Formula  Symmetry  System  Theory  Remark  Result  observed
NbCoSi  #189  +3.38% shear strain between [0001] and [1-100]  DFT (PBEsol)  -  density of states N(E) averaged over approximately E$_F$ ± 0.2 eV 0.848 states/eV per atom; energy difference ΔE with respect to the unstrained lattice 7.128 meV atom⁻¹; shear stress 5.168 GPa  -
siderite (iron carbonate)  #167  spins alternating (10-10) planes  DFT (PBEsol)  -  net spin moment 0.00 μB/atom  -
antimony tetroxide (SbO$_2$)  #141  -  SCAN  doubtful: it includes the strain energy of another functional's geometry  enthalpy of formation -1.24 eV per atom  Sb2O4 (cervantite, Pna21): formation enthalpy -907.5 kJ/mol (298.15 K)
La3Ti2N3O4  I-4m2  -4.5% biaxial strain in the (001) plane, other dimensions held  PBE0  -  calculated lowest direct bandgap 3.133 eV  -
Cd$_2$ZnTe$_3$  #119  -  Stillinger-Weber (force field)  -  bulk modulus B$_0$ 46 GPa  -
MgCdZnO$_3$  #156  -  DFT (PBEsol)  -  conduction-band effective mass 0.20 m_e  -
iron(II) oxide (FeO)  #225  started as R-3m  DFT (PBE)  -  enthalpy of formation -0.87 eV per atom  formation enthalpy -272 kJ/mol (wüstite, 298.15 K, actual composition about Fe0.95O)
rock salt lead selenide  #225  -2% biaxial strain in the (001) plane  revTPSS  -  average volume per atom 27.9 Å^3/atom  unstrained PbSe (Fm-3m): volume 28.45 Å³/atom (120 K, diffraction)